Hf$_4$CN in No. 65, (100) surface, 7.6 Å film by DFT (LDA) → WF 3.3 eV
Ta$_3$Nb in No. 225, W-for-Ta substitution (W$_{Ta}$) (next to 4 Nb and 4 Ta), 1 in 24 by SCAN → electronic DOS in a window of about ±0.4 eV centered on the Fermi energy 1.250 states/eV per atom
NaO$_3$Cl in No. 11, (001) surface, 6.2 Å film by HSE06@PBE → theoretical minimum direct band gap 7.185 eV
HfSnO$_4$ in No. 113, (100) surface, 4.8 Å film by HSE06@PBE → theoretical minimum direct band gap 3.890 eV
Hf$_4$Zr$_2$C$_3$N$_3$ in No. 8 by DFT-r2SCAN → cell parameter a 16.93 Å, b lattice parameter 3.260 Å, length of lattice vector c 5.649 Å
HfTiO$_4$ (hafnium titanate) in No. 113, (100) surface, 4.8 Å film by DFT-PBEsol → theoretical minimum direct band gap 3.526 eV
TiMoS$_2$Te$_2$ in No. 156, In-for-Ti substitution (In$_{Ti}$), 1 in 4 by rev-vdW-DF2 → electronic DOS in a window of about ±0.4 eV centered on the Fermi energy 0.369 states/eV per atom
Ta$_3$Ge$_4$Si$_2$ in No. 5 by PET-OMat-S (machine-learned potential) → modulus of rigidity (Hill average) 102.7 GPa, polycrystalline Young's modulus (Hill) 253.7 GPa, Poisson's ratio (Voigt–Reuss–Hill average) 0.236, polycrystalline P-wave velocity 5.356 km/s, transverse sound velocity v$_t$ of the polycrystalline aggregate 3.150 km/s, Debye temperature (elastic) 413.7 K
CoNiGeSi in No. 4, (001) surface, 9.1 Å film by SevenNet-l3i5 (machine-learned potential) → E$_{surf}$ 0.8 J/m²
face-centered cubic gold by DFT-PBE → Poisson's ratio (Voigt–Reuss–Hill average) 0.420, polycrystalline P-wave velocity 3.071 km/s, transverse sound velocity v$_t$ of the polycrystalline aggregate 1.138 km/s, Debye temperature (elastic) 146.8 K; vs experimental value: Poisson's ratio 0.44 (fcc), longitudinal speed of sound 3.24 km/s (polycrystal, 295 K), transverse speed of sound 1.2 km/s (polycrystal, 295 K), Debye temperature 165 K (low-temperature value)
Y$_2$Sc$_2$InGa$_2$N$_7$ in No. 44 by DFT-PBE (remark: doubtful: it includes the strain energy of another functional's geometry) → formation energy from the elements -0.9 eV atom⁻¹
In2GaAlP4 in P3m1, Si substituting for Al, 1 in 4 by DFT-r2SCAN (remark: doubtful: it includes the strain energy of another functional's geometry) → substitution energy E$_{sub}$ 2.0 eV
matlockite-type BaFCl in No. 129, S-for-Cl substitution (S$_{Cl}$), 1 in 8 by DFT-PBEsol → cell spin magnetic moment 0.997 Bohr magnetons, max. atomic spin moment m$_s$ 0.486 Bohr magnetons
PbSi$_4$CGe$_4$ in No. 44, Sb-for-Ge substitution (Sb$_{Ge}$) (site 1 of 4), 12.5% Sb by DFT (LDA) → electronic DOS in a window of about ±0.4 eV centered on the Fermi energy 0.172 states/eV per atom
KRb₃SeS₄ in R3m by HSE06@PBE → theoretical energy gap 1.9 eV
MnCo in No. 221, (110) surface, 6.0 Å film by DFT-r2SCAN (remark: doubtful: it includes the strain energy of another functional's geometry) → E$_{surf}$ 2.7 J/m²